First-principles data

According to GW (G₀W₀@r²SCAN), Ba2GeNAs (P21/m) has a calculated band gap of 0.48 eV.
At the EAM (force field) level, Ta5W4Mo (P4/mmm) (remark: without LO-TO splitting) shows a highest zone-center phonon frequency of 204 cm-1.
According to hybrid DFT (HSE06), the (100) HfPd2Si2 surface (I4/mmm) (5.8 Å thick) has a density of states within about 0.2 eV of the Fermi level of 0.372 states/eV per atom.
According to DFT (LDA), a neutral S vacancy (site 3 of 3) in Zn6S5Te (C2) (36-atom cell, from the pure elements) (remark: doubtful: it includes the strain energy of another functional's geometry) has a formation energy of 3.91 eV.
According to DFT (r2SCAN), TiCo4Au (F-43m) (remark: doubtful) has a volume of 12.7 Å³/atom.
At the DFT (r2SCAN) level, the (100) Pt2PdNi6 surface (P42/mnm) (3.8 Å thick) shows a density of states within about 0.2 eV of the Fermi level of 0.811 states/eV per atom, a spin polarisation near the Fermi level of -56.16 % and a largest spin moment on one atom of 1.132 μB.
At the r²SCAN+SOC level, an In_Mg center in MgZrPtPd (F-43m) (on 1 of 8 sublattice sites) shows a density of states within about 0.4 eV of the Fermi level of 0.555 states/eV per atom.
According to r²SCAN+D3(BJ)-ATM, a neutral Te interstitial in MgCd5S4Te2 (Cm) (36-atom cell) has a calculated widest gap near the Fermi level of 1.151 eV and a calculated gap between filled and empty levels of 1.151 eV.
According to DFT (r2SCAN), molybdenum (Mo) has a bulk modulus of 272 GPa. When it is measured, the bulk modulus is 272 GPa (body-centred cubic, XRD in diamond-anvil cell).
According to BEEF-vdW, the (001) Fe6Co surface (I4/mmm) (9.8 Å thick) has a work function of 4.09 eV.
According to DFT-PBEsol, a neutral Mg-on-Sb antisite in Mg2Pd3Sb (P-3m1) (36-atom cell, from the pure elements) has a formation energy of -0.34 eV.
According to DFT (r2SCAN), CuAu2Te4 (C2/m) has a density of states within about 0.4 eV of the Fermi level of 0.479 states/eV per atom.